DFT results

Ga4AsSb2P (space group Pm, #6) / PET-OMat-S (machine-learned potential) / elastic-constant Debye temperature TD 282.1 K
Al2InAs2Sb (space group Imm2, #44), -3% [001] uniaxial strain / DFT (PBEsol) / harmonic mean of the directional hole effective masses 0.128 m0
antiperovskite ZnFe3C / DFT (PBEsol) / ΔEf 0.0 eV per atom
In3GaTe2Se2 (space group P3m1), -1% uniaxial strain along [1-100] / r2SCAN+D3(BJ) / electron band mass 0.11 m0
Cd5HgS5Se (space group P3m1) / HSE06@PBE / theoretical bandgap energy 1.4 eV
RbBrF6 (rubidium hexafluorobromate(V)) (space group R-3, #148) / vdW-DF-C09 / min. optical phonon freq. at Γ (imag. as negative) 82.21 1/cm
NbVLi2O6 (space group R-3, #148) / DFT (PBE) / bulk modulus K 144 GPa
TiBi2MgO6 (space group R-3, #148) / DFT (PBEsol) (remark: without LO-TO splitting) / highest Γ-point phonon frequency 686 1/cm
WTiCN (space group R3m, #160) / PET-OMat-S (machine-learned potential) / G_Hill 134.7 GPa / polycrystalline Young's modulus (Hill) 350.2 GPa / C11 473.5 GPa / C12 197.3 GPa / C13 204.1 GPa / C33 470.3 GPa
Ge5C7 (space group Cm, #8) / PET-OMAD-S (machine-learned potential) / mean atomic volume 12 Å3/atom
In6ZnSiN8 (space group P3m1, #156) / GFN1-xTB (tight binding) (remark: without LO-TO splitting) / highest Γ-point phonon frequency 636 1/cm
LiMnF3 (space group R-3), -1% biaxial strain in the (11-20) plane / DFT (PBEsol) / magnetic moment per atom 0.0 μ_B/atom
CoMnO2 (space group I41/amd, #141) / MACE-MPA-0 (machine-learned potential) (remark: without LO-TO splitting) / highest Γ-point phonon frequency 387 1/cm
SnGe3Se4 (space group C2/m, #12), -0.5% (001) biaxial strain / r2SCAN meta-GGA / theoretical bandgap energy 0.0 eV
AlHf6SiC4 (space group P-6m2, #187) / PET-OMat-S (machine-learned potential) / mean atomic volume 15 Å3/atom
Ga3InSe3S (space group P3m1, #156), under 4.5 GPa pressure / DFT-LDA / harmonic mean of the directional hole effective masses 0.165 m0
hexagonal lanthanum orthophosphate / DFT (PBEsol) / mean atomic volume 16 Å3/atom [experiment: LaPO4 (P21/c): volume = 12.79 Å³/atom (diffraction)]
Al4Ga3InN8 (space group Cm, #8), +1.5% strain along [001], no Poisson relaxation / PET-OMAD-S (machine-learned potential) / E_strained − E_unstrained 2.522 meV atom⁻¹ / stress along the uniaxial loading direction (positive for tension) 4.698 GPa
GaInN2 (space group P3m1, #156) / revPBE+D3(BJ) / mean atomic volume 13 Å3/atom
In5BN6 (space group P31m, #157) / HSE06@PBE / theoretical bandgap energy 1.2 eV
ZrHf3O8 (space group P1, #1), ordered P1 structure with 50% unlike-atom pairs / HSE06@PBE / theoretical bandgap energy 5.8 eV
VNbTaN3 (space group P-6, #174) / PET-MAD-S 1.6 (machine-learned potential) / min. optical phonon freq. at Γ (imag. as negative) 201.5 1/cm
ZnSnSSe (space group P-6m2, #187), under 4 GPa pressure / HSE06@PBE / theoretical Eg (direct) 0.993 eV
Pb2TeS (space group P4/mmm) / DFT (PBEsol) / bulk modulus K 50 GPa